- Zr3AlS (zirconium aluminum sulfide) (Cmcm): HSE calculated band gap 0.00 eV
- TiZnCd2 intermetallic (P4/mmm): HSE03 lowest optical phonon at the zone centre (negative if imaginary) 84.70 cm⁻¹
- MgCdTe2 (magnesium cadmium telluride) (P-4m2): GGA-PBEsol lattice constant a 4.580 Å, lattice constant c 12.89 Å, density 4.813 g/cm³, mean distance to the nearest neighbour 2.796 Å
- CdHfF6 (cadmium hafnium fluoride) (P4/mmm), -2.25% biaxial strain parallel to (001): r²SCAN refractive index at 193 nm 1.655, extinction coefficient at 193 nm 0.152
- Mg6MnO8 (magnesium manganese oxide) (Fm-3m): r²SCAN largest spin moment on one atom 2.661 μB
- Ti5NbC3 (P31m): SCAN+rVV10 energy of formation -0.72 eV per atom
- Au2NiSn intermetallic (P4/mmm): GGA-PBEsol bulk modulus 149 GPa
- Cs2AgBiCl6 double perovskite (Fm-3m), -2.25% biaxial strain in the (001) plane: r²SCAN volume 30.7 Å³ per atom [observed: unstrained Cs2AgBiCl6 (Fm-3m): volume 31.43 Å³/atom (293 K, diffraction)]
- Pt5Ag3 intermetallic (R-3m): r²SCAN energy of formation -0.05 eV per atom
- CaAgTeBr (R-3m): rMS-RPBEl mean electron mass 0.31 electron masses
- Mg2SnSiN4 (I-42m): HSE lattice constant a 4.498 Å, lattice constant c 9.479 Å, density 4.354 g/cm³, mean distance to the nearest neighbour 1.877 Å
- O (P42/mnm), at 8 GPa: DFT-LDA net moment 0.86 μB per atom
- Ga7NAs6 (R3m), lattice parameters set to In7NAs6 values: r²SCAN calculated band gap 0.00 eV
- Ba2Bi2O5 (P21/c): GGA-PBEsol calculated smallest direct gap 1.981 eV
- La3CuSnSe7 (lanthanum copper tin selenide) (P6_3): r²SCAN volume 26.6 Å³ per atom
- Ta3Pd2 intermetallic (I4/mmm): HSE density of states within about 0.2 eV of the Fermi level 0.452 states/eV per atom
- MgZnNa4Si2Se8 (Amm2), under an applied pressure of 2 GPa: mBJ mean electron mass 0.37 electron masses
- Pt3S3TeSe2 (Cm), +1.6% biaxial strain parallel to (001): GGA-PBEsol lattice constant a 12.07 Å, lattice constant b 3.762 Å, lattice constant c 8.354 Å, density 8.574 g/cm³, mean distance to the nearest neighbour 2.437 Å, shortest distance from S to its first shell of neighbours 2.347 Å
- CdZn3S4 (cadmium zinc sulfide) (P-4m2): GGA-PBEsol elastic constant C33 100.5 GPa, elastic constant C44 39.49 GPa, Poisson's ratio (Hill average) 0.328, longitudinal speed of sound in a polycrystal 5.050 km/s, transverse speed of sound in a polycrystal 2.555 km/s, elastic Debye temperature 311.7 K
- PbGe14Si (P3m1): GFN1-xTB (tight binding) density of states within about 0.4 eV of the Fermi level 0.119 states/eV per atom
- Cr2TaHfC4 (chromium tantalum hafnium carbide) (P2/m): r2SCAN+rVV10 (remark: not the ground state) net moment 0.55 μB per atom
- Mg4In3Ga intermetallic (P4/mmm): PBEsol+D3(BJ) volume 20.4 Å³ per atom
- hexagonal Ge2Bi2Te5 (P-3m1), -0.8% biaxial strain in the (0001) plane: r2SCAN+rVV10 calculated band gap 0.76 eV
- YbPdAs (P-62m): r²SCAN (remark: doubtful: two programs disagree under PBEsol) density of states within about 0.2 eV of the Fermi level 0.484 states/eV per atom
- TiVNiSi3 (titanium vanadium nickel silicide) (Amm2): MACE-MPA-0 (machine-learned potential) (remark: without LO-TO splitting) top optical phonon 403 cm⁻¹
- WTa4C5 (tungsten tantalum carbide) (R3m): PET-OMAD-S (machine-learned potential) (remark: doubtful: it relaxed to a cell whose proportions differ from the given one's by over 8%) elastic constant C11 253.2 GPa, elastic constant C12 387.3 GPa, elastic constant C13 74.42 GPa, elastic constant C33 197.7 GPa, elastic constant C44 70.01 GPa
- AuAlGeSe4 (I-4): MACE-MPA-0 (machine-learned potential) elastic constant C44 19.92 GPa, Poisson's ratio (Hill average) 0.305, longitudinal speed of sound in a polycrystal 3.108 km/s, transverse speed of sound in a polycrystal 1.646 km/s, elastic Debye temperature 185.7 K
- Ag2ScAsSe4 (Imma): GGA-PBEsol energy of formation -0.56 eV per atom
- MgAl2O4 spinel (Fd-3m), -0.75% strain applied along the [111] axis: HSE (remark: doubtful: the k-mesh, or the interpolation on it, may be too coarse) onset of strong absorption (10 per μm) 7.535 eV
- Ti3GaC (titanium gallium carbide) (Pm-3m), -3% biaxial strain parallel to (001): r²SCAN density of states within about 0.2 eV of the Fermi level 0.606 states/eV per atom, energy relative to the unstrained cell 33.81 meV/atom, mean in-plane stress, positive in tension -13.48 GPa
- Sc2Ge2Se7 (C2/m): r²SCAN mean distance from the Se site to its first shell of neighbours 2.365 Å
- Sn3Bi2Se6 (tin bismuth selenide) (P-31m): r²SCAN density 6.335 g/cm³, mean distance to the nearest neighbour 2.983 Å, lattice constant a 7.160 Å, lattice constant c 7.368 Å [observed: Sn3Bi2Se6 (orthorhombic): density 6.883 g/cm³ (calculated from X-ray cell)]